Computed values

We ran MACE-MPA-0+D3(BJ) (machine-learned potential) on InTaO4 [I41/a] (on the lattice of BiTaO4) (remark: without LO-TO splitting) and found that its top optical phonon is 723 cm-1. Measurements on unstrained InTaO4 (P2/c) find a highest zone-centre phonon of 829 cm⁻¹ (powder, Raman scattering). We ran rVV10 on BaGaAlSe4 [P4/nbm] ((001) biaxial strain, ε_∥ = +1.5%, ε_⊥ = 0) and found that its energy relative to the unstrained cell is 2.708 meV/atom and its mean in-plane stress, positive in tension is 0.936 GPa. We ran r2SCAN meta-GGA on CuSn2GaO4 [C2/m] (uniaxial strain ∥ [001]: +2%) (remark: without LO-TO splitting) and found that its top optical phonon is 648 cm-1. We ran OFR2 on Pd6InSb [P-6m2] and found that its density of states within about 0.2 eV of the Fermi level is 0.392 states/eV per atom.